Computed values

Crystal, Space group, System, Theory, Energy of formation [eV per atom], measured
L12 Ru3Nb, -, -, r2SCAN meta-GGA, -0.15, -
BiAgSeCl2, "Cmcm, no. 63", -, r2SCAN meta-GGA, -0.74, -
Al2Cs5F11, "P4mm, no. 99", -, r2SCAN meta-GGA, -3.38, -
VCrAlS4, "Pmc21, no. 26", -, r2SCAN meta-GGA, -1.17, -
FeNaK2O2, "P4/nmm, no. 129", -, r2SCAN meta-GGA, -1.24, -
Li7Si2O10As, "P21, no. 4", -, r2SCAN meta-GGA, -2.47, -
Ca4P2O, I4/mmm, -, r2SCAN+rVV10, -1.93, -
LuHf2TaO8, P2, -, r2SCAN meta-GGA, -3.64, -
Bi2SiTeO8, "P-1, no. 2", -, r2SCAN meta-GGA, -1.60, -
MnZnKF6, "Fddd, no. 70", -, r2SCAN meta-GGA, -2.82, -
Pt5Li4O12, "P2/m, no. 10", -, r2SCAN meta-GGA, -1.06, -
MnS, "I4/mmm, no. 139", -, r2SCAN meta-GGA, -1.00, "MnS (green, I, Fm-3m): formation enthalpy = -48.8 kcal/mol"
Y2Rh5B2, R-3m, no spin, r2SCAN meta-GGA, -0.80, -
Fe4As3P, Pm, -, r2SCAN meta-GGA, -0.17, -
NiLa2LiO6, "R-3, no. 148", -, r2SCAN meta-GGA, -2.50, -
KBF4, "I41/a, no. 88", -, DFT (PBE), -3.01, "KBF4 (Pnma): formation enthalpy = -1887 kJ/mol (single crystal, 298 K, reaction calorimetry)"
UCm2O5, "R-3m, no. 166", -, r2SCAN meta-GGA, -3.55, -
Cd4Pd, "Im-3m, no. 229", -, r2SCAN meta-GGA, -0.18, -
PtCo, "P63/mmc, no. 194", -, r2SCAN meta-GGA, -0.04, PtCo (P4/mmm): formation enthalpy = -26.8 kJ/mol (ordered)
antifluorite Be2C, -, -, HSE06+D3, -0.32, formation enthalpy = -28 kcal/mol (cubic)
GaLi3Rb2O4, "Ibam, no. 72", -, r2SCAN meta-GGA, -1.93, -
LiMgSn, P-62m, -, DFT (PBE), -0.30, -
Bi4Ti3Gd, "Fmmm, no. 69", -, r2SCAN meta-GGA, -0.48, -
rock-salt MnSe, -, -, HSE06 hybrid DFT, -1.03, "formation enthalpy = -156 kJ/mol, or -0.811 eV per atom (give or take 0.054, at 298 K, by Knudsen effusion)"
RuAlO4, "C2/m, no. 12", -, r2SCAN meta-GGA, -1.96, -
KICl2, Amm2, -, r2SCAN meta-GGA, -1.20, -
RbMnBr3, P63/mmc, -, r2SCAN+U+rVV10, -1.58, -
P2Cl6O, "P-1, no. 2", -, r2SCAN+D4, -1.07, -
MnBr2, "I-42d, no. 122", -, r2SCAN+rVV10, -1.15, "MnBr2 (P-3m1): formation enthalpy = -92 kcal/mol (298 K, from Mn(s) and liquid Br2, evaluated from literature data)"
příbramite (CuSbSe2), -, -, r2SCAN+D4, -0.16, "formation enthalpy = -98.49 kJ/mol (powder, 298 K, EMF)"
Ti4Ni3Al5, Amm2, -, DFT (PBE), -0.51, -
YLiSiSe4, "P21, no. 4", -, r2SCAN meta-GGA, -1.33, -